Ti2TaRu6Al3 (space group P-3m1), (10-10)-oriented surface, 3.7 Å slab by PBEsol => surface formation energy 2.9 J/m2
PtSbAs (space group P213), (001) surface, 6.2 Å film by r2SCAN => ionisation energy 5.0 eV
cubic perovskite strontium metasilicate, Cd replacing Si, 1-in-8 replacement by r2SCAN => total magnetization of the cell 2 μB, maximum local spin moment 0.440 μB
Sc3Rh2PdGa3 (space group P31m), neutral Sc-on-Rh antisite, 27-atom cell by r2SCAN => DOS near EF (about ±0.4 eV) 0.601 states/eV per atom
NiAs-type IrSb, (11-20)-oriented surface, 10.0 Å slab by r2SCAN+SOC => DOS near EF (about ±0.2 eV) 0.500 states/eV per atom
Pd4Au3 (space group Immm), (110)-oriented surface, 11.4 Å slab by r2SCAN => DOS near EF (about ±0.2 eV) 1.222 states/eV per atom
Hf3Ti2W3C4 (space group P3m1), neutral Ti-on-Hf antisite defect (site 3 of 3), 48-atom simulation cell, with respect to the elemental phases by PBEsol => ΔEf -0.1 eV
BaMgAu2Zn2 (space group P-3m1), (10-10)-oriented surface, 15.6 Å slab by HISS => theoretical energy gap 0.0 eV
ThZrTiO6 (space group Cm), neutral Th vacancy, 36-atom cell by HSE06 => theoretical largest gap near EF 2.125 eV, theoretical HOMO-LUMO gap 2.125 eV, total magnetization of the cell 4 μB, maximum local spin moment 0.684 μB
Hf2VC3 (space group I4/mmm), (110)-oriented surface, 6.7 Å slab by r2SCAN => DOS near EF (about ±0.2 eV) 0.325 states/eV per atom
Mg2Pd6B (space group Fm-3m) by PBEsol => ΔHf -0.6 eV/atom
MgPd2Ga (space group Fm-3m), Al replacing Mg, 1-in-8 replacement by PBEsol => DOS near EF (about ±0.4 eV) 0.392 states/eV per atom
alpha-lead chloride, (001)-oriented surface, 5.0 Å slab by HSE06 => theoretical Eg^dir 3.564 eV [observed: bulk PbCl2 (orthorhombic, Pnma): band gap = 4.88 eV (298 K)]
chalcopyrite zinc tin arsenide (space group I-42d) by r2SCAN => theoretical energy gap 0.3 eV [observed: band gap = 0.7 eV (polycrystal, thermal gap from Arrhenius slope of high-temperature conductivity)]
LaRh2 (space group P63/mmc), (10-10)-oriented surface, 4.6 Å slab by r2SCAN => DOS near EF (about ±0.2 eV) 1.261 states/eV per atom
TaPt8 (space group I4/mmm), (001)-oriented surface, 5.9 Å slab by PBEsol => surface formation energy 2.5 J/m2